Task: estimate the DFT (PBE) result for YNi2Al3 (P6/mmm).
Answer: theoretical band gap on the k-point mesh, which may exceed the true gap (0 if below 0.1 eV) 0.00 eV

Task: estimate the HSE06+D3 result for C7H8O2Te (P-1, triclinic).
Answer: mean atomic volume 11.0 Å^3/atom

Q: What does PET-MAD-S 1.6 (machine-learned potential) give for LuCuMgAs2 (P3m1, trigonal)?
A: The G_VRH is 44.54 GPa, the aggregate Young's modulus Y (VRH) is 109.2 GPa, the C11 is 149.7 GPa, the C12 is 42.56 GPa, the C13 is 35.04 GPa and the C33 is 91.14 GPa.

Measurements on unstrained C24H20Si (P-421c) find a = 11.448, c = 7.064 Å (293 K, diffraction).
Q: What does HSE06+D3 give for C24H20Si (P-421c, tetragonal) (-0.5% (110) biaxial strain)?
A: The cell length a is 11.38 Å, the unit-cell parameter c is 6.742 Å, the volumetric mass density is 1.279 g/cm³, the mean NN distance is 1.129 Å, the minimum first-shell distance around H is 1.082 Å and the longest H–neighbour distance in the first coordination sphere is 1.085 Å.